Computed values

GGA-PBEsol predicts that monoclinic Pb4Cd2Se3Te3 (Cm) has a theoretical smallest direct gap of 0.728 eV.
HSE12 predicts that CsAuSe2 (P4/mbm) (at 2 GPa) has a theoretical smallest direct gap of 2.410 eV.
HSE gives monoclinic TiSi2O6 (C2) a theoretical smallest direct gap of 6.189 eV.
HSEsol gives trigonal KNaPH (P3m1) (ε_[11-20] = +3%, uniaxial) a theoretical smallest direct gap of 1.962 eV and a hole mass (harmonic mean over directions) of 1.088 m_e.
revM11 predicts that orthorhombic ordered SnS0.75Te0.25 (Cmmm) (remark: doubtful) has a theoretical smallest direct gap of 3.289 eV.
GGA-PBEsol predicts that tetragonal CsKOsO4 (I-4) has a theoretical smallest direct gap of 1.472 eV.
evGW@r2SCAN predicts that InB3N2P2 (Pmm2) (+3% biaxial strain in the (010) plane, other dimensions held) has a theoretical smallest direct gap of 0.799 eV and a median energy of the optical transitions of 2.716 eV.
r2SCANh gives tetragonal ordered GaAs0.4Sb0.6 (I-4m2) (ε_[110] = +1.6%, uniaxial) a theoretical smallest direct gap of 0.712 eV.
As measured, Ne (Fm-3m) has a band gap of 21.58 eV (at an unstated temperature, by optical transmission, on a film). HSEsol predicts that Ne (Fm-3m) (remark: doubtful: the result may owe much to the strain of another method's geometry) has a theoretical smallest direct gap of 14.78 eV and a hole mass (harmonic mean over directions) of 5.561 m_e.
In experiments on Zn3N2 (cubic anti-bixbyite, Ia-3), the optical gap is 1.32 eV (film, optical transmittance and reflectance). HSE gives orthorhombic Zn3N2 (Fmmm) (under uniaxial strain of -3.6% in the [001] direction, other dimensions fixed) (remark: doubtful) a theoretical smallest direct gap of 0.854 eV.
HSE predicts that triclinic CsB3S5 (P1) (ε_[100] = -3%, uniaxial) has a theoretical smallest direct gap of 3.489 eV, an energy relative to the unstrained cell of 4.112 meV/atom and a uniaxial stress, positive in tension of -1.660 GPa.
Measurements on unstrained GaSe (P63/mmc) find a smallest direct gap of 1.97 eV (powder, diffuse reflectance). LDA (VWN) predicts that beta-GaSe (P63/mmc) (+1% uniaxial strain along [0001], other dimensions held) has a theoretical smallest direct gap of 0.861 eV.